Simulation summary

H at the O position (H_O) (2-fold site) in magnesium metavanadate (MgV2O6) (C2/m) (site fraction 1/36) was studied in PBEsol+DMFT, where its largest lasting magnetic moment of any d shell in the paramagnetic regime equals 0.988 μ_B and its maximum instantaneous local moment of a d shell equals 1.674 μ_B.
Within MACE-MPA-0 (machine-learned potential), the (001) surface plane of cementite-type Cr3C (11.2 Å thick layer) is found to have a γ_surf of 3.3 J/m2.
neptunium diarsenide (NpAs2) (P4/nmm) was studied in HSE06, where its average DOS within approximately ±0.4 eV of the Fermi level equals 0.321 states/eV per atom, its spin polarization near E_F equals 10.23 % and its maximum local spin moment equals 2.955 μ_B. As measured, it has an ordered moment of 1.45 μB (single crystal, for Np, ferromagnetic phase below 18 K, moments along c, neutron diffraction).
Within r²SCAN, Pd7CuAs2 (I4/mmm) is found to have an average DOS within approximately ±0.2 eV of the Fermi level of 0.458 states/eV per atom.
Within HSEsol, a neutral missing F atom (v_F) (site 6 of 6) in a sheet of manganese tantalum fluoride MnTa2F12 (30-atom supercell) is found to have an electron affinity χ of 3.7 eV.
Within Stillinger-Weber (force field), Zn4SeSTe2 (I-4) is found to have an isotropic shear modulus μ (Hill approximation) of 33.38 GPa, an E_VRH of 88.25 GPa, a maximum phonon frequency at Γ (simulation cell) of 414.6 1/cm, an energy of mixing ΔE_mix (reference states: Zn2SeTe and Zn2STe, both in space group I-42d) of 0.860 meV atom⁻¹, a ν_H of 0.322 and a polycrystalline longitudinal elastic wave velocity v_l of 4.926 km s⁻¹.
Within rMS-RPBEl, a neutral Fe vacancy in HfFe2Ge (Fm-3m) (32-atom cell) (remark: doubtful: the moment doesn't fit the electron count, so bands are partly filled on this k-mesh) is found to have a net spin magnetic moment per cell of 1.776 μ_B and a maximum local spin moment of 1.051 μ_B.
Within LDA, the (001) surface plane of MnP-type nickel monosilicide (Pnma) (11.0 Å thick layer) (remark: doubtful: it includes the strain energy of another functional's geometry) is found to have a γ_surf of 2.3 J/m2.
The (11-20) surface plane of BaPdSbO6 (P312) (10.5 Å thick layer) was studied in HSE06, where its calculated lowest direct bandgap equals 0.485 eV.
Within HSE06, the cadmium zinc sulfide CdZn4S5 (Imm2) is found to have a calculated lowest direct bandgap of 2.896 eV. As measured, CdZn4S5 (alloy, F-43m) has a band gap of 3.25 eV (film, 190 nm, optical absorption).
Within rMS-RPBEl, a neutral H interstitial (H_i) in tantalum tungsten molybdenum nitride TaWMo2N4 (P-3m1) (32-atom supercell) is found to have an average DOS within approximately ±0.4 eV of the Fermi level of 0.345 states/eV per atom.
The (110) surface plane of zirconium titanium nitride Zr4TiN5 (I4/m) (20.1 Å thick layer) was studied in r²SCAN, where its work function Φ equals 2.3 eV.